{"formula": "perovskite-type NbRbO3", "sg": "Amm2, No. 38", "experimental value": "a = 3.994, b = 5.822, c = 5.865 Å (orthorhombic perovskite, single crystal, 293 K, single-crystal XRD, on the paper's own axes)", "xc": "DFT-r2SCAN", "lattice parameter along the a axis [Å]": 3.985, "cell length b [Å]": 5.860, "c-axis lattice parameter [Å]": 5.901}
{"formula": "monoclinic SiGe", "sg": "P21/m, No. 11", "case": "Ga_Si (next to 1 Ge and 3 Si), -1.2% biaxial strain in the (001) plane (cubic {110}), 25% Ga substitution", "xc": "DFT-PBE", "lattice parameter along the a axis [Å]": 5.532, "cell length b [Å]": 3.925, "c-axis lattice parameter [Å]": 8.176, "mean dopant-site bond length (CN = 4) [Å]": 2.453, "change in average atomic volume [%]": 2.327}
{"formula": "trigonal In2PSb", "sg": "P3m1, No. 156", "xc": "DFT-r2SCAN", "lattice parameter along the a axis [Å]": 4.397, "c-axis lattice parameter [Å]": 14.50}
{"formula": "SnSiO4", "sg": "P2", "xc": "DFT-PBE", "lattice parameter along the a axis [Å]": 5.848, "cell length b [Å]": 5.133, "c-axis lattice parameter [Å]": 9.478, "β angle of the conventional unit cell [deg]": 91.55}
{"formula": "ScTaSe2Te2", "sg": "P3m1", "case": "Bi substituting for Te (next to 3 Ta), 12.5% Bi", "xc": "PBE+D3(BJ)", "lattice parameter along the a axis [Å]": 3.522, "c-axis lattice parameter [Å]": 13.68, "mean dopant-site bond length (CN = 3) [Å]": 3.083, "change in average atomic volume [%]": -1.269}
{"formula": "L12 Ni3Pt", "sg": "Pm-3m, No. 221", "experimental value": "a = 3.67 Å (cP4)", "xc": "DFT-PBE", "lattice parameter along the a axis [Å]": 3.653, "calculated density [g/cm3]": 12.64, "avg. NN distance rNN [Å]": 2.583, "shortest nearest-neighbor distance [Å]": 2.583}
{"formula": "Sn3S4Se2", "sg": "P-3m1", "case": "Br substituting for Se, 1 in 8", "xc": "PBE+D3(BJ)", "lattice parameter along the a axis [Å]": 3.731, "c-axis lattice parameter [Å]": 17.81, "mean dopant-site bond length (CN = 3) [Å]": 2.878, "change in average atomic volume [%]": 0.670}
{"formula": "TiNiSi2", "sg": "Pmmm", "case": "Ta substituting for Ti, under +1.5% of biaxial strain in the (010) plane ({110} on the underlying tetragonal axes), 12.5% Ta", "xc": "DFT-PBEsol", "lattice parameter along the a axis [Å]": 3.547, "cell length b [Å]": 3.705, "c-axis lattice parameter [Å]": 3.838, "mean dopant-site bond length (CN = 12) [Å]": 2.659, "change in average atomic volume [%]": 0.392}
{"formula": "trigonal TaZrC2", "sg": "P-3m1, No. 164", "case": "vanadium-on-Zr substitution (site 2 of 2), 1 out of 9", "xc": "DFT-PBEsol", "lattice parameter along the a axis [Å]": 3.198, "c-axis lattice parameter [Å]": 15.67, "mean dopant-site bond length (CN = 6) [Å]": 2.208, "change in average atomic volume [%]": -1.739}
{"formula": "orthorhombic ZnMnF4", "sg": "Cmmm, No. 65", "xc": "DFT-PBE", "lattice parameter along the a axis [Å]": 6.872, "cell length b [Å]": 6.919, "c-axis lattice parameter [Å]": 3.256}
{"formula": "trigonal ZnCuS2", "sg": "P3m1, No. 156", "case": "(0001) biaxial strain, ε∥ = +2%", "xc": "DFT-PBEsol", "lattice parameter along the a axis [Å]": 3.741, "c-axis lattice parameter [Å]": 6.087}
{"formula": "NbW", "case": "(100)-oriented film, ~10 Å thick", "xc": "DFT (LDA)", "lattice parameter along the a axis [Å]": 4.493, "cell length b [Å]": 4.517, "avg. NN distance rNN [Å]": 2.670, "out-of-plane distance between the outermost atoms [Å]": 7.865}
{"formula": "tetragonal NbMnLiO4", "sg": "P4322, No. 95", "experimental value": "a = 6.186, c = 8.531 Å (powder, X-ray diffraction)", "xc": "DFT-PBE", "lattice parameter along the a axis [Å]": 6.153, "c-axis lattice parameter [Å]": 8.697}
{"formula": "triclinic SiO2", "sg": "P1, No. 1", "xc": "DFT-PBE", "lattice parameter along the a axis [Å]": 4.960, "cell length b [Å]": 7.142, "c-axis lattice parameter [Å]": 7.144}
{"formula": "rhombohedral HfTi3CN3", "sg": "R3m, No. 160", "case": "Bi_Hf, 1 out of 4", "xc": "DFT-r2SCAN", "lattice parameter along the a axis [Å]": 3.106, "c-axis lattice parameter [Å]": 30.19, "mean dopant-site bond length (CN = 6) [Å]": 2.347, "change in average atomic volume [%]": 2.826}
{"formula": "tetragonal WZrK2O6", "sg": "P4/mmm, No. 123", "case": "N_O (next to 2 W), N doping level: 8.33%", "xc": "DFT-PBEsol", "lattice parameter along the a axis [Å]": 4.036, "c-axis lattice parameter [Å]": 8.146, "mean dopant-site bond length (CN = 2) [Å]": 1.963, "change in average atomic volume [%]": 0.410}
{"formula": "B20 RuSi", "experimental value": "a = 4.703 Å (FeSi type)", "xc": "DFT-PBE", "lattice parameter along the a axis [Å]": 4.733}
{"formula": "tetragonal TiZrPb2O6", "sg": "P4mm, No. 99", "case": "Bi_Zr, 1 out of 4", "xc": "DFT-PBEsol", "lattice parameter along the a axis [Å]": 3.986, "c-axis lattice parameter [Å]": 8.658, "mean dopant-site bond length (CN = 5) [Å]": 2.145, "change in average atomic volume [%]": 2.500}
{"formula": "trigonal Al6P2NAs3", "sg": "P31m, No. 157", "case": "Sn_Al (site 1 of 3), 1 out of 18", "xc": "DFT-PBE", "lattice parameter along the a axis [Å]": 6.636, "c-axis lattice parameter [Å]": 6.365, "mean dopant–nearest-neighbour distance [Å]": 2.345, "change in average atomic volume [%]": 1.920}
{"formula": "W2MoO9", "sg": "Cmmm", "xc": "DFT-PBE", "lattice parameter along the a axis [Å]": 7.460, "cell length b [Å]": 12.89, "c-axis lattice parameter [Å]": 3.829, "calculated density [g/cm3]": 5.480, "avg. NN distance rNN [Å]": 1.915, "W–neighbour distance averaged over the 6 closest atoms [Å]": 1.918}
{"formula": "tetragonal Ti2HfN3", "sg": "I4/mmm, No. 139", "case": "Mo_Hf, 1 out of 5", "xc": "DFT-PBEsol", "lattice parameter along the a axis [Å]": 3.049, "c-axis lattice parameter [Å]": 12.90, "mean dopant-site bond length (CN = 6) [Å]": 2.176, "change in average atomic volume [%]": -1.278}
{"formula": "orthorhombic GeSi3O8", "sg": "Cmmm, No. 65", "case": "Sb_Si (site 1 of 2), 1 out of 6", "xc": "DFT-PBE", "lattice parameter along the a axis [Å]": 6.278, "cell length b [Å]": 6.206, "c-axis lattice parameter [Å]": 5.667, "mean dopant-site bond length (CN = 6) [Å]": 2.056, "change in average atomic volume [%]": 8.899}
{"formula": "RuNiGe4", "sg": "R-3m", "xc": "DFT-PBEsol", "lattice parameter along the a axis [Å]": 4.057, "c-axis lattice parameter [Å]": 20.12}
{"formula": "tetragonal TiHfN2", "sg": "P4/mmm, No. 123", "case": "(001) biaxial strain, ε∥ = +2%", "xc": "DFT-PBEsol", "lattice parameter along the a axis [Å]": 3.158, "c-axis lattice parameter [Å]": 4.338}
{"formula": "orthorhombic As", "experimental value": "a = 3.64, b = 11.09, c = 4.46 Å (orthorhombic black-phosphorus type, X-ray diffraction, on the paper's own axes), density = 5.577 g/cm³ (arsenolamprite, calculated from X-ray cell)", "xc": "r2SCAN+D3(BJ)", "lattice parameter along the a axis [Å]": 3.649, "cell length b [Å]": 11.08, "c-axis lattice parameter [Å]": 4.617, "calculated density [g/cm3]": 5.331, "avg. NN distance rNN [Å]": 2.472, "average spacing between neighboring layers [Å]": 5.541}
{"formula": "orthorhombic MoW2NbSi8", "sg": "Cmmm, No. 65", "case": "Ga_Si (next to 3 Nb, 5 Si and 2 W), Ga doping level: 3.12%", "xc": "DFT-r2SCAN", "lattice parameter along the a axis [Å]": 4.566, "cell length b [Å]": 7.914, "c-axis lattice parameter [Å]": 9.130, "mean dopant-site bond length (CN = 10) [Å]": 2.663, "change in average atomic volume [%]": 0.461}
{"formula": "8H-ZnS", "case": "Se_S (site 1 of 4), 1 out of 24", "xc": "DFT-PBE", "lattice parameter along the a axis [Å]": 3.857, "c-axis lattice parameter [Å]": 25.22, "mean dopant-site bond length (CN = 4) [Å]": 2.450, "change in average atomic volume [%]": 0.645}
{"formula": "rhombohedral CoFeCr2O6", "sg": "R3, No. 146", "xc": "DFT-PBEsol", "lattice parameter along the a axis [Å]": 4.898, "c-axis lattice parameter [Å]": 13.46, "calculated density [g/cm3]": 5.607, "avg. NN distance rNN [Å]": 1.917, "Cr–neighbour distance averaged over the 6 closest atoms [Å]": 1.946}
{"formula": "monoclinic Os4Al13", "sg": "C2/m, No. 12", "xc": "DFT-r2SCAN", "lattice parameter along the a axis [Å]": 17.57, "cell length b [Å]": 4.211, "c-axis lattice parameter [Å]": 7.793, "β angle of the conventional unit cell [deg]": 116.0}
{"formula": "ScIn3O6", "sg": "R3", "case": "Ti substituting for Sc, 1 in 4", "xc": "DFT-r2SCAN", "lattice parameter along the a axis [Å]": 5.476, "c-axis lattice parameter [Å]": 14.51, "mean dopant-site bond length (CN = 6) [Å]": 2.028, "change in average atomic volume [%]": -0.108}
{"formula": "monoclinic In2Al2P3Bi", "sg": "Pm, No. 6", "xc": "DFT-r2SCAN", "lattice parameter along the a axis [Å]": 5.916, "cell length b [Å]": 4.169, "c-axis lattice parameter [Å]": 8.308}
{"formula": "MnP-type PdGe", "sg": "Pnma, No. 62", "case": "Si_Ge, Si doping level: 12.5%", "xc": "DFT-PBE", "lattice parameter along the a axis [Å]": 5.816, "cell length b [Å]": 3.576, "c-axis lattice parameter [Å]": 6.311, "mean dopant-site bond length (CN = 8) [Å]": 2.633, "change in average atomic volume [%]": -1.095}